ordered In0.5Al0.5Sb (R3m), (11-20)-oriented surface, 6.8 Å thin film
functional: HSE06@PBE
theoretical minimum vertical band gap: 0.883 eV

ordered Na1.5Li1.5Sb (P3m1)
functional: HSE06@PBE
theoretical minimum vertical band gap: 1.510 eV

lithium bismuth oxide (LiBiO3) (R-3c)
functional: PBE0@PBE
theoretical minimum vertical band gap: 2.420 eV
lab value: LiBiO3 (Pccn): optical gap 1.8 eV (diffuse reflectance)

β-Y2Si2O7 (C2/m), (110) surface, 16.1 Å film
functional: HSE03
theoretical minimum vertical band gap: 5.610 eV

GeSiO4 (Cmmm), (100) surface, 9.2 Å film
functional: r2SCAN+D3(BJ)-ATM
theoretical minimum vertical band gap: 3.447 eV

β-TaNO (P21/c), (010) surface, 5.1 Å film
functional: PBE
theoretical minimum vertical band gap: 0.698 eV
lab value: bulk TaNO (P21/c): smallest direct gap 2.67 eV (powder, optical)

O7Sc2SiTi (Cm)
functional: r2SCAN
theoretical minimum vertical band gap: 4.670 eV

vacancy-ordered double perovskite Br6Cs2Pt
functional: PBE
theoretical minimum vertical band gap: 1.440 eV
lab value: optical gap 1.88 eV (powder)

GeSi2N4 (P21/m), (010) surface, 5.9 Å film
functional: revPBE
theoretical minimum vertical band gap: 1.730 eV

ilmenite CdO3Sn (R-3)
functional: PBE0@PBE
theoretical minimum vertical band gap: 3.507 eV
lab value: band gap 3.07 eV (ilmenite)

GeS2Sb2Te2 (R3m)
functional: rev-vdW-DF2
remark: doubtful: the gap is so narrow that the bands may be crossed or inverted
theoretical minimum vertical band gap: 0.075 eV

HgTe (F-43m), (110) surface, 9.2 Å film
functional: r2SCAN
theoretical minimum vertical band gap: 0.972 eV
lab value: bulk HgTe (zincblende, F-43m): band gap 0.0 eV (298 K, zero-gap, direct)

anatase TiO2 (I41/amd), (110) surface, 5.3 Å film
functional: LDA
theoretical minimum vertical band gap: 2.815 eV
lab value: bulk TiO2 (anatase, I41/amd): smallest direct gap 3.5 eV

CdSe3Te2Zn4 (R3m), (11-20)-oriented surface, 4.2 Å thin film
functional: PBEsol
theoretical minimum vertical band gap: 2.322 eV

ordered Sc0.5Al0.5N (P4/mmm)
functional: r2SCAN+D3(BJ)-ATM
theoretical minimum vertical band gap: 1.116 eV

magnesium tin oxide (MgSn3O4) (I4mm), two-dimensional crystal, 1L
functional: LDA
theoretical minimum vertical band gap: 2.519 eV

TlInS2-II (R-3m), (11-20) surface, 3.8 Å film
functional: PBEsol
theoretical minimum vertical band gap: 1.723 eV
lab value: bulk TlInS2 (layered, C2/c): smallest direct gap 2.58 eV (10 K, absorption and reflection spectroscopy)

α-BrNZr
functional: HSE06@PBE
theoretical minimum vertical band gap: 3.118 eV

Ga2Ge2O7 (C2/c), (001) surface, 4.6 Å film
functional: LDA
theoretical minimum vertical band gap: 2.596 eV

AlB2N3 (I-4m2), (100)-oriented surface, 6.8 Å thin film
functional: PBEsol+D3
theoretical minimum vertical band gap: 1.404 eV

mercury zinc telluride (Hg2ZnTe3) (Imm2), (010)-oriented surface, 6.7 Å thin film
functional: LDA
theoretical minimum vertical band gap: 0.972 eV

beta-GaS (P63/mmc)
functional: HSE06
theoretical minimum vertical band gap: 2.593 eV
lab value: smallest direct gap 3.05 eV

magnesium oxide (MgO), (110)-oriented surface, 6.0 Å thin film
functional: r2SCAN+D4
theoretical minimum vertical band gap: 2.609 eV
lab value: bulk MgO (rocksalt, Fm-3m): band gap 7.5 eV (approximate value)

wurtzite CuI
functional: PBE
theoretical minimum vertical band gap: 1.114 eV
lab value: CuI (γ, F-43m): band gap 3.1 eV (direct)

ordered ZnS0.5Se0.5 (P3m1), (11-20)-oriented surface, 3.9 Å thin film
functional: PBEsol
theoretical minimum vertical band gap: 2.955 eV

rubidium sulfide (Rb2S3) (Cmc21), (100)-oriented surface, 11.0 Å thin film
functional: PBEsol
theoretical minimum vertical band gap: 1.377 eV

aluminum gallium magnesium oxide (AlGaMgO4) (R3m), (11-20)-oriented surface, 6.3 Å thin film
functional: PBE
theoretical minimum vertical band gap: 2.462 eV

zinc-blende AlP, (110)-oriented surface, 15.6 Å thin film
functional: HSE06
theoretical minimum vertical band gap: 2.398 eV
lab value: bulk AlP (F-43m): smallest direct gap 3.62 eV

CdTeMoO6 (P-421m), sheet, 1 layer
functional: r2SCAN+D3(BJ)
theoretical minimum vertical band gap: 3.664 eV
lab value: bulk CdTeMoO6 (tetragonal, P-421m): band gap 3.59 eV

In2GaP3 (Imm2), (010) surface, 6.1 Å film
functional: PBEsol
theoretical minimum vertical band gap: 0.981 eV

Pt2S3Se5Sn2 (Pm), two-dimensional crystal, 1L
functional: rev-vdW-DF2
theoretical minimum vertical band gap: 1.458 eV

calcium osmium hydride (Ca2OsH6) (Fm-3m), (111)-oriented surface, 16.5 Å thin film
functional: PBE0@PBE
theoretical minimum vertical band gap: 4.654 eV